Computed values

ilmenite cadmium titanate in No. 148 by HSE06+D3 → ΔEf -2.41 eV atom⁻¹ [lab value: formation enthalpy = -1231 kJ/mol, or -2.551 eV/atom (298 K, Barin's thermochemical tables)]
La(CN2)Cl in No. 11 by DFT (r2SCAN) → r2SCAN-BTE κl ∥ a at 300 K 4.03 W/m-K, phonon thermal conductivity along b at 300 K from r²SCAN Boltzmann transport calculations 4.23 W/m-K, c-axis κ_lat at 300 K from first-principles Boltzmann transport (r²SCAN) 2.83 W/m-K, mean free path above which phonons carry half of the heat at 300 K (Boltzmann transport, r²SCAN) 17.5 nm, average LTC at 300 K excluding isotope scattering, from r2SCAN Boltzmann transport calculations 3.70 W/m-K, four-phonon contribution to the total scattering rate of heat-carrying phonons at 300 K (BTE, r2SCAN) 6.6 %
AuSbSe in Pca21 by r2SCAN+rVV10 → incompressibility 38 GPa
CsK2Sc(PO4)2 in No. 164 by hybrid DFT (HSE06) → calculated smallest valence-to-conduction band separation at the same k-point 6.28 eV